Simulation summary

crystal  symmetry  system  method  remark  result  experiment
Ga3V3N8  P-6  -1.5% uniaxial strain along [0001]  DFT (PBEsol)  -  volume 12.8 Å³/atom  -
Ti₂GeO₆  C2, No. 5  -  hybrid DFT (HSE06)  -  calculated band gap 5.48 eV  -
Pb₂SnSe₃  P-3m1, No. 164  under 2 GPa  DFT (r2SCAN)  -  volume 27.7 Å³/atom  -
Lu6AuIn  Pm-3  -  AM05  doubtful: it includes the strain energy of another functional's geometry  energy of formation -0.17 eV/atom  -
Sn₄Se₅S₃  Cm, No. 8  -2% (010) biaxial strain  PET-MAD-S 1.6 (machine-learned potential)  -  energy relative to the unstrained cell 5.917 meV/atom; mean in-plane stress, positive in tension -1.853 GPa  -
TiAl (titanium aluminide)  Cmcm, No. 63  -  DFT-LDA  doubtful: it includes the strain energy of another functional's geometry  energy of formation -0.35 eV/atom  TiAl (δ): formation enthalpy = -0.383 eV/atom
TiNbAl₂  Pmmm, No. 47  -  DFT (PBE)  -  density of states within about 0.2 eV of the Fermi level 0.671 states/eV per atom; mean Fermi velocity 3.829 10⁵ m/s  -
CoNi₂Cu₂  I4/mmm, No. 139  -  MACE-MPA-0 (machine-learned potential)  -  bulk modulus 168 GPa  -
Mo₄Te₇S  Cm, No. 8  +3% (001) biaxial strain  DFT-LDA  -  calculated smallest direct gap 0.743 eV  -
In4TeSe2S  P3m1  -  vdW-DF-cx  -  volume 29.9 Å³/atom  -
InAlP₂  P3m1, No. 156  uniaxially strained by +3% along [1-100], zero transverse strain  DFT (PBEsol)  -  mean electron mass 0.39 m_e  -
InAl₅N₆  R3, No. 146  -  hybrid DFT (HSE06)  -  calculated smallest direct gap 4.234 eV  -
KYS2  R-3m  -  DFT (PBE)  -  volume 26.1 Å³/atom  volume = 25.54 Å³/atom (293 K, diffraction)
CuPt-ordered InGaAs2  R3m  -0.5% biaxial strain in the (0001) plane  DFT (PBEsol)  -  lowest optical phonon at the zone centre (negative if imaginary) 46.80 cm⁻¹  -
Sr2ZrRuO6  P4/mbm  -  DFT-LDA  -  density 6.228 g/cm³; mean distance to the nearest neighbour 2.100 Å; lattice constant a 5.527 Å; lattice constant c 8.091 Å  -
ZnTe (zinc telluride)  F-43m, No. 216  +2.4% (001) biaxial strain  DFT (r2SCAN)  -  volume 28.9 Å³/atom  unstrained ZnTe (F-43m): volume = 28.22 Å³/atom (diffraction)
Mg₂Zn₃O₅  Cm, No. 8  -1.5% (001) biaxial strain  rigid-ion Morse (force field)  -  volume 11.7 Å³/atom  -
Na₆CSe  P-6m2, No. 187  -  MACE-MPA-0 (machine-learned potential)  without LO-TO splitting  top optical phonon 313 cm-1  -
Pt₂SSe₃  -  2D form, isotropic in-plane strain of +4.8%  GFN1-xTB (tight binding)  -  energy relative to the unstrained cell 38.57 meV/atom; mean in-plane stress, positive in tension 3.041 N/m  -
GeCrTe3  R-3  -1% biaxial strain in the (0001) plane  PBE+D3(BJ)  -  largest spin moment on one atom 2.795 μB; energy relative to the unstrained cell 1.893 meV/atom; mean in-plane stress, positive in tension -1.100 GPa  unstrained GeCrTe3 (layered van der Waals crystal, ferromagnetic, R-3): ordered moment = 3 μB (single crystal, for Cr, 10 K, magnetization)
InB₃Al₂N₆  P3m1, No. 156  -  DFT (PBEsol)  -  volume 8.9 Å³/atom  -
K₂ZrWO₆  P4/mmm, No. 123  under 3 GPa  revTPSS  -  density of states within about 0.2 eV of the Fermi level 0.095 states/eV per atom  -
NaPdPSe₄  I4/mcm, No. 140  -  DFT (PBEsol)  -  energy of formation -0.42 eV/atom  -
BaTiO₃ (BTO)  Pm-3m, No. 221  cell parameters taken from PbTiO₃  mBJ  -  mean electron mass 0.75 m_e  BaTiO3 (P4mm): electron mass = 6.5 m_e (n-type)